Simulation summary

CrTi5 [P-62m, hexagonal] by GGA-PBEsol → density of states within about 0.4 eV of the Fermi level 1.423 states/eV per atom, spin polarisation near the Fermi level 12.45 %, largest spin moment on one atom 1.573 μB
B4VW [Pmmm, orthorhombic], 1/1 superlattice by HSE → density of states within about 0.4 eV of the Fermi level 0.331 states/eV per atom
TiVB2 [P21/m], 4 + 4 superlattice by r²SCAN → density of states within about 0.4 eV of the Fermi level 0.427 states/eV per atom
GeSiWZr2 [Pmc21, orthorhombic], 2/2 superlattice by LDA → density of states within about 0.4 eV of the Fermi level 0.372 states/eV per atom
L10 FeNi by r2SCAN-L → density of states within about 0.4 eV of the Fermi level 0.646 states/eV per atom, spin polarisation near the Fermi level -42.75 %, largest spin moment on one atom 2.658 μB [lab value: FeNi (alloy, Fm-3m): ordered moment 2.6 μB (for Fe, neutron diffuse scattering)]
Cd2NbZn [P4/mmm, tetragonal] by r²SCAN → density of states within about 0.4 eV of the Fermi level 0.413 states/eV per atom
AlBi4InSr2 [P4/mmm, tetragonal], 1/1 superlattice by HISS+SOC (remark: doubtful: the k-mesh, or the interpolation on it, may be too coarse) → density of states within about 0.4 eV of the Fermi level 0.410 states/eV per atom
D023 TiAl3 [I4/mmm] by LDA → density of states within about 0.4 eV of the Fermi level 0.364 states/eV per atom